We ran HSE on NaLiMgZrSe4 (space group P2/m) (-1% uniaxial strain along [100]) and found that its average volume per atom is 21.7 Å3/atom.
We ran MACE-MPA-0 (machine-learned potential) on Ga$_{2}$Co$_{4}$NbMg (space group P4/mmm, No. 123) and found that its average volume per atom is 12.9 Å3/atom.
We ran rVV10 on CBr$_{2}$Se$_{4}$ (space group Pna2$_{1}$, No. 33) (under uniaxial strain of +0.75% in the [010] direction) (remark: doubtful: it relaxed to a cell whose proportions differ from the given one's by over 8%) and found that its average volume per atom is 27.1 Å3/atom. As measured, unstrained CBr2Se4 (Pna21) has a volume of 26.82 Å³/atom (diffraction).
When NaHg2GaS4 (space group Ama2) is calculated with GGA-PBEsol, the average volume per atom is 24.2 Å3/atom.
We ran PBEsol+D3(BJ)+U on Cu2ZnGeTe4 (space group I-4) and found that its average volume per atom is 25.5 Å3/atom.
When C16H8Br8GaS4Se8 (space group C2/c) (+1% uniaxial strain along [001]) is calculated with r2SCAN+D3(BJ)-ATM, the average volume per atom is 19.1 Å3/atom. In experiments on unstrained C16H8Br8GaS4Se8 (C2/c), the volume is 19.03 Å³/atom (293 K, diffraction).
When layered perovskite Sr2MoO4 (space group I4/mmm) (-1% uniaxial strain along [001]) is calculated with CHGNet 0.3.0 (machine-learned potential), the average volume per atom is 14.9 Å3/atom.
We ran GGA-PBEsol on Zn$_{4}$NaAs$_{3}$ (space group R-3m, No. 166) (under uniaxial strain of -1.6% in the [11-20] direction) and found that its average volume per atom is 19.7 Å3/atom. When unstrained Zn4NaAs3 (R-3m) is measured, the volume is 20.61 Å³/atom (200 K, diffraction).
We ran HSE on Pt5CuAl4 (space group P4/mmm) and found that its average volume per atom is 14.2 Å3/atom.
When CuSrO$_{2}$ (space group Cmcm, No. 63) (under uniaxial strain of -2.4% in the [001] direction) is calculated with WC, the average volume per atom is 14.0 Å3/atom.
We ran GGA-PBEsol on full-Heusler AlCo$_{2}$Mn and found that its average volume per atom is 11.1 Å3/atom.
We ran r²SCAN on TiNb$_{2}$HfO$_{8}$ (space group P2/m, No. 10) and found that its average volume per atom is 11.7 Å3/atom.
When cadmium germanium phosphide (space group P-4m2, No. 115) is calculated with BLYP, the average volume per atom is 25.1 Å3/atom. As measured, CdGeP2 (I-42d) has a volume of 22.15 Å³/atom (diffraction).
We ran GGA-PBEsol on GaFeInF$_{6}$ (space group C2, No. 5) and found that its average volume per atom is 16.1 Å3/atom.
We ran GGA-PBEsol on Ag2InAsS4 (space group Ama2) and found that its average volume per atom is 23.5 Å3/atom.
When Pt$_{2}$W$_{2}$TiTa$_{3}$ (space group I4mm, No. 107) is calculated with LDA, the average volume per atom is 15.9 Å3/atom.
When AgTa (space group Pm-3m, No. 221) is calculated with SCAN, the average volume per atom is 17.2 Å3/atom.
We ran MACE-MPA-0 (machine-learned potential) on NiSiP2 (space group P-4m2) (+1% biaxial strain in the (001) plane) and found that its average volume per atom is 17.0 Å3/atom.
When Zr$_{2}$Hf$_{2}$C$_{2}$SeS (space group P3m1, No. 156) (P3m1 ordering, 5% unlike pairs) is calculated with GGA-PBEsol, the average volume per atom is 15.2 Å3/atom.
When Ga$_{5}$N$_{3}$As$_{2}$ (space group Cm, No. 8) is calculated with r²SCAN, the average volume per atom is 15.2 Å3/atom.
We ran BEEF-vdW on ZnSnS$_{2}$ (space group P3m1, No. 156) and found that its average volume per atom is 26.4 Å3/atom.
We ran PBEsol+D3 on Ga$_{2}$TeS (space group R3m, No. 160) (under uniaxial strain of -2% in the [1-100] direction) and found that its average volume per atom is 25.0 Å3/atom.
We ran GGA-PBEsol on Ga$_{2}$In (space group I4/mmm, No. 139) (ε$_{biax}$ = +2% in the (001) plane) (remark: doubtful: the k-mesh, or the interpolation on it, may be too coarse) and found that its average volume per atom is 20.9 Å3/atom.
We ran r²SCAN on Ag$_{5}$PO$_{4}$F$_{2}$ (space group Amm2, No. 38) (under uniaxial strain of -3% in the [100] direction) and found that its average volume per atom is 13.8 Å3/atom.
We ran HSE on Au$_{3}$Ta (space group P-6m2, No. 187) and found that its average volume per atom is 17.7 Å3/atom.
We ran GGA-PBEsol on WGeO$_{4}$ (space group Pnna, No. 52) and found that its average volume per atom is 13.0 Å3/atom.
When Sn$_{3}$AuPd$_{5}$ (space group P6$_{3}$/mcm, No. 193) (at 2.5 gigapascals) is calculated with GGA-PBEsol, the average volume per atom is 16.5 Å3/atom.
When Ti$_{3}$HfO$_{8}$ (space group Cm, No. 8) (ε$_{biax}$ = +2% in the (001) plane) is calculated with GGA-PBEsol, the average volume per atom is 12.2 Å3/atom.
When Pd$_{3}$Au (space group Cmmm, No. 65) (at 4.5 gigapascals) is calculated with MACE-MPA-0 (machine-learned potential), the average volume per atom is 15.6 Å3/atom.
When Al$_{2}$CuMo (space group P4/mmm, No. 123) (ε$_{biax}$ = +2.4% in the (100) plane) is calculated with PET-MAD-S 1.6 (machine-learned potential), the average volume per atom is 14.1 Å3/atom.
We ran MACE-MPA-0 (machine-learned potential) on yttrium orthoferrite (space group R-3c, No. 167) and found that its average volume per atom is 11.8 Å3/atom. As measured, YFeO3 (Pnma) has a volume of 11.19 Å³/atom (diffraction).
When Sn$_{3}$Si$_{3}$C$_{4}$Ge$_{2}$ (space group P3m1, No. 156) is calculated with r2SCAN+rVV10, the average volume per atom is 16.7 Å3/atom.